DFT results

Calculations on MnTiF6 (manganese(II) hexafluorotitanate) (Fm-3m) (+2% uniaxial strain parallel to [111]) with LAK yield a magnetic moment per atom of 0.6 μB/atom.

Calculations on BaHN (Pnma) with r²SCAN yield a mass density of 4.746 g/cm³, a nearest-neighbor distance averaged over all atoms of 1.543 Å, a lattice constant a of 8.072 Å, a lattice parameter b of 4.129 Å, a length of lattice vector c of 6.397 Å and an average Ba-site bond length (8 nearest neighbors) of 2.911 Å.

With vdW-DF3-opt1, we obtain for PdPtCo2Si2 (P4mm) a lowest optical phonon frequency at Γ (imaginary shown as negative) of 101.9 cm⁻¹.

Calculations on Mn5Si (Cmmm) (at 8 GPa) with WC yield a DOS within ~0.2 eV of E_F of 1.198 states/eV per atom, a spin polarization near E_F of 36.77 % and a highest spin magnetic moment among all atomic sites of 1.966 μ_B.

Calculations on In2S3 (Imm2) (+1% uniaxial strain along [100]) with PBEsol+D3(BJ) yield a cell volume per atom of 24 Å³ per atom. In the lab, unstrained In2S3 (R-3c) shows a volume of 21.83 Å³/atom (diffraction).

With r²SCAN, we obtain for RbMg4PAs2 (P4/mmm) (on the lattice of CsMg4PAs2) a nearest-neighbor distance averaged over all atoms of 2.784 Å and an average Rb-site bond length (20 nearest neighbors) of 4.188 Å.

With PBEsol, we obtain for Al2In2P3As (R3m) (+2% uniaxial strain parallel to [0001]) an E_strain of 3.488 meV atom⁻¹ and a σ_uniaxial (tensile > 0) of 2.399 GPa.

With PET-OMat-S (machine-learned potential), we obtain for MnBaSO (P21/m) ((010) biaxial strain, ε = +1%) a Γ-point frequency of the computational cell's topmost phonon branch of 589.7 cm⁻¹, an E_strain of 1.696 meV atom⁻¹ and an average in-plane stress (tensile positive) of 1.235 GPa.

With HSE12, we obtain for PtSnZr2Te8 (P3m1) a calculated energy band gap of 0.0 eV.

Calculations on PbPt10Ge (P-1) with r2SCAN+rVV10 (remark: doubtful: it includes the strain energy of another functional's geometry) yield a formation enthalpy of -0.1 eV atom⁻¹.

Calculations on YNa3O3 (Pm-3m) (lattice fixed to that of Na3LaO3) with r²SCAN yield a calculated minimum direct band gap of 2.024 eV.

With r²SCAN, we obtain for Cu2AuAg2 (Cm) a DOS within ~0.4 eV of E_F of 0.267 states/eV per atom, a Γ-point frequency of the computational cell's topmost phonon branch of 181.2 cm⁻¹ and an alloy formation enthalpy from the C2/m parent compounds Au3Cu2 and Ag3Cu2 of -26.15 meV atom⁻¹.